Calculated properties

Task: estimate the GFN1-xTB (tight binding) result for 1T-PtS2 (P-3m1) (-3% biaxial strain in the (10-10) plane).
Answer: volume 17 Å³/atom
In the lab, unstrained PtS2 (P-3m1) shows a volume of 18.26 Å³/atom (diffraction).